DFT results

| formula | symmetry | case | method | remark | result | measured |
|---|---|---|---|---|---|---|
| cubic KTl2InF6 | Fm-3m, no. 225 | - | HSE06 hybrid DFT | - | computed minimum direct band gap 5.96 eV; D_calc 5.76 g/cc; energy relative to the most stable decomposition products 25 meV per atom | - |
| monoclinic KAgMgTe2 | P2/m, no. 10 | - | r²SCAN+rVV10 | - | D_calc 4.58 g/cc; energy relative to the most stable decomposition products -10 meV per atom; atomization energy per atom 3.06 eV per atom | - |
| orthorhombic Na2AuBi | Cmcm, no. 63 | temperature: 300 | PET-OMAD, anharmonic (SCPH), static frequency at 300 K (on a structure that the potential relaxed and DFT didn't) | - | static-limit frequency of the softest q = 0 optical phonon at 300 K from SCPH with a machine-learned force field 40 1/cm | - |
| monoclinic KMgGeP2 | C2/m, no. 12 | - | r²SCAN+rVV10 | - | computed minimum direct band gap 0.84 eV | - |
| LiLuZnN2 | P3m1 | - | DD-r²SCANH with spin-orbit coupling | - | smallest vertical gap relative to the band gap Eg, both from DD-r2SCANH 0.00 eV | - |
| tetragonal NaAg2PS4 | I-42m, no. 121 | - | DD-r²SCANH with spin-orbit coupling | - | smallest vertical gap relative to the band gap Eg, both from DD-r2SCANH 0.46 eV | - |
| Ca3Ga5 | Cmcm | - | r²SCAN, from the Fermi surface | - | mean intraband plasma frequency 2.90 eV | - |
| rhombohedral HfBH | R-3m, no. 166 | - | DFT (PBEsol) | - | formation energy from the elements -0.83 eV per atom | - |
| rhombohedral KY(CN2)2 | R-3m, no. 166 | - | r2SCAN meta-GGA | - | maximum phonon frequency ω_max at the Gamma point (no NAC) 2242 1/cm; position of the strongest Raman peak between 120 and 400 cm⁻¹ 136 1/cm; dS/dΩ of the strongest Raman line within 120–400 cm⁻¹ 327.4 10⁻⁹ per cm and steradian; Raman efficiency summed over all non-longitudinal modes between 120 and 400 cm⁻¹ 609.0 10⁻⁹ per cm and steradian; Raman area ratio A_peak/A_total (strongest peak within 120–400 cm⁻¹ over full spectrum) 41 % | - |
| K3Nb3O6(BO3)2 | P-62m | - | r²SCAN+rVV10 | - | magnetic moment 0.00 μB per atom | - |
| monoclinic NaNbO2F2 | Pc, no. 7 | - | r²SCAN, of the electrons alone, at long wavelengths | - | refractive index (RI) 1.826; birefringence 0.383 | - |
| monoclinic CsTeO2F | Cm, no. 8 | - | HSE06 hybrid DFT | - | computed band gap 3.38 eV | - |
| orthorhombic LuPO4 | Cmcm, no. 63 | - | r2SCAN meta-GGA | - | formation energy from the elements -3.22 eV per atom | LuPO4 (I41/amd): formation enthalpy -1956 kJ/mol (powder, 298.15 K, oxide-melt solution calorimetry) |
| monoclinic CrSeS | C2/m, no. 12 | - | r²SCAN+rVV10 | - | formation energy from the elements -0.79 eV per atom | - |
| TlLaCd3Se5 | P3m1 | - | DD-r²SCANH with spin-orbit coupling | - | smallest vertical gap relative to the band gap Eg, both from DD-r2SCANH 0.06 eV | - |
| cubic NbFe2 | Fd-3m, no. 227 | - | r2SCAN meta-GGA | - | formation energy from the elements -0.02 eV per atom | NbFe2 (C14, P63/mmc): formation enthalpy -61.4 kJ/mol |
| cubic TaNbRe2 | Fm-3m, no. 225 | - | r2SCAN meta-GGA | - | electrical resistivity of a square nanowire 8 nm wide at 300 K (r2SCAN) 23.6 μΩ-cm | - |
| Ni2PtSi | I4/mcm | - | DFT (PBEsol) | - | λ × mean-squared phonon energy 41 meV²; ωln 17.5 meV | - |
| defect chalcopyrite HgGa2S4 | - | - | r²SCAN+rVV10, averaged at 300 K | - | mean hole effective mass mh* 1.09 m_0 | - |
| Zr4PSI4 | P2/m | - | DFT-LDA | - | magnetic moment 0.00 μB per atom | - |
| monoclinic NdCo2B2 | P2_1/c, no. 14 | - | r2SCAN meta-GGA | 4f moments left out | magnetic moment 0.00 μB per atom | NdCo2B2 (I4/mmm): saturation moment per atom 0.252 μB |
| Ruddlesden-Popper Ba2PbO4 | I4/mmm, no. 139 | - | r2SCAN meta-GGA | - | bulk modulus B0 97 GPa | - |
| B2 ScCd | Pm-3m, no. 221 | - | anisotropic Eliashberg theory in PBEsol | - | Tc obtained by solving the anisotropic Eliashberg equations 0.0 K | - |
| Mn2ZnAs2 | C2/m | - | HSE06 hybrid DFT | - | computed minimum direct band gap 1.19 eV | - |